Simulation summary

* AgAu (R-3m, no. 166): r2SCAN DOS near EF (about ±0.2 eV) 0.260 states/eV per atom, mean Fermi velocity ⟨vF⟩ 14.21 10⁵ m/s, isotropically averaged Drude plasma energy 8.967 eV, intraband plasma energy for polarisation parallel to the basal plane 9.194 eV, Drude plasma energy ħω_p along the c axis 8.493 eV, orientation-averaged ρλ product 8.761 10⁻¹⁶ Ω m² [lab value: Au0.5Ag0.5 (alloy, Fm-3m): plasma energy 9.02 eV (film, Drude term of a Drude plus two-critical-point model)]
* Co3PtSi4 (R3, no. 146): PBEsol DOS near EF (about ±0.2 eV) 0.438 states/eV per atom, isotropic shear modulus μ (Hill approximation) 88.20 GPa, modulus of elasticity (Hill average) 235.1 GPa, stiffness matrix element C11 351.9 GPa, stiffness matrix element C12 172.6 GPa, stiffness matrix element C13 170.0 GPa
* InCuCa2 (P4/mmm, no. 123), cell parameters taken from Ca2AgIn: LAK DOS near EF (about ±0.2 eV) 0.641 states/eV per atom
* Sn2Au4SbBi (I4/mmm, no. 139): rMS-RPBEl (remark: doubtful) DOS near EF (about ±0.2 eV) 0.518 states/eV per atom
* Sc2NbB6 (P6/mmm): OFR2 DOS near EF (about ±0.2 eV) 0.178 states/eV per atom
* AlNi6Si (P4/mmm, no. 123): r²SCAN+SOC DOS near EF (about ±0.2 eV) 0.604 states/eV per atom, maximum atom-resolved spin moment 0.230 Bohr magnetons, maximum absolute m_orb over all atomic sites 0.015 Bohr magnetons
* IrNbW2 (P4_2/mmc, no. 131), cell parameters taken from Ta2NbIr: PBEsol DOS near EF (about ±0.2 eV) 1.212 states/eV per atom
* VTiC (Cmmm, no. 65): r²SCAN-L DOS near EF (about ±0.2 eV) 0.572 states/eV per atom
* TiTaNi2Al4 (Pmm2), -2% uniaxial strain along [001]: r2SCAN DOS near EF (about ±0.2 eV) 0.715 states/eV per atom, strain energy Es 3.662 meV atom⁻¹, uniaxial stress (+ tensile, − compressive) -3.820 GPa
* Ga2PtRhTi2 (P-6m2, no. 187), (0001)-plane biaxial strain: +2.4%: BLYP DOS near EF (about ±0.2 eV) 0.561 states/eV per atom, strain energy Es 13.87 meV atom⁻¹, ⟨σ∥⟩ (tension positive) 5.750 GPa
* Nb3Ti3Si4 (Amm2, no. 38): PBEsol DOS near EF (about ±0.2 eV) 0.398 states/eV per atom, isotropic shear modulus μ (Hill approximation) 114.7 GPa, modulus of elasticity (Hill average) 283.6 GPa, polycrystalline Poisson's ratio ν (Hill average) 0.236, polycrystalline longitudinal sound velocity 7.538 km/s, aggregate shear-wave velocity VS 4.430 km/s
* Ag2PdY3 (P-3m1, no. 164), cell parameters taken from Y3PdZn2: r²SCAN+SOC DOS near EF (about ±0.2 eV) 0.604 states/eV per atom